Simulation summary

| compound | symmetry | system | method | remark | result | measured |
|---|---|---|---|---|---|---|
| cubic AlSb | No. 216 | (110)-oriented surface, 11.0 Å film | PW91 | doubtful: it includes the strain energy of another functional's geometry | surface formation energy 0.6 J m-2 | - |
| trirutile-type MgTa₂O₆ | - | (100)-oriented surface, 9.5 Å film | MACE-MPA-0 (machine-learned potential) | - | surface formation energy 1.0 J m-2 | - |
| cubic CaSn₃Se₄ | No. 221 | - | r2SCAN | - | B_0 53 GPa | - |
| tetragonal Ag₂NiSn | No. 129 | (100)-oriented surface, 6.3 Å film | PET-OMat-S (machine-learned potential) | - | surface formation energy 0.8 J m-2 | - |
| Fe3Sn | P63/mmc | - | PBEsol | - | DOS near E_F (about ±0.2 eV) 0.661 states/eV per atom; spin polarization around the Fermi energy -7.67 %; largest local magnetic moment (spin contribution) 2.210 μ_B | ordered moment = 2.27 μB (single crystal, for Fe, 2 K, SQUID saturation magnetisation per Fe) |
| hexagonal VSSe | No. 186 | two-dimensional crystal, 3 layers | MS2 | - | DOS near E_F (about ±0.2 eV) 0.770 states/eV per atom | - |
| Na6SbBi | P-6m2 | (11-20) surface, 5.4 Å film | PBE | - | electron affinity (EA) 2.6 eV | - |
| B33 ZrNi | No. 63 | (001)-oriented surface, 6.1 Å film | PBE | - | DOS near E_F (about ±0.2 eV) 1.110 states/eV per atom | - |
| ZrMoCN | P3m1 | (11-20) surface, 9.0 Å film | AM05 | doubtful: it includes the strain energy of another functional's geometry | surface formation energy 2.8 J m-2 | - |
| GeSi4C | P3m1 | neutral Ge vacancy, 24-atom cell | GFN1-xTB (tight binding) | - | DOS near E_F (about ±0.4 eV) 0.320 states/eV per atom | - |
| trigonal TaMoN₂ | No. 164 | (101̄0)-oriented surface, 5.0 Å film | PBEsol | - | average nearest-neighbor distance ⟨d_NN⟩ 2.106 Å; z_max − z_min of the slab's atomic positions 3.754 Å; shortest nearest-neighbor distance 2.093 Å | - |
| AuCu2AsS4 | P-42m | - | PET-OMat-S (machine-learned potential) | - | formation enthalpy -0.1 eV per atom | - |
| Pb4HfZrSn2O12 | Amm2 | - | MACE-MPA-0 (machine-learned potential) | - | formation enthalpy -2.1 eV per atom | - |
| Al2Cu | C2/m | (001) surface, 13.5 Å film | EAM (force field) | - | surface formation energy 1.1 J m-2 | - |
| trigonal InAlCO | No. 156 | - | PBEsol | doubtful | DOS near E_F (about ±0.4 eV) 0.113 states/eV per atom | - |
| In2Al2AsSb3 | R3m | Cd substituting for In (site 1 of 2), 1 in 8 | vdW-DF-C09 | - | DOS near E_F (about ±0.4 eV) 0.105 states/eV per atom | - |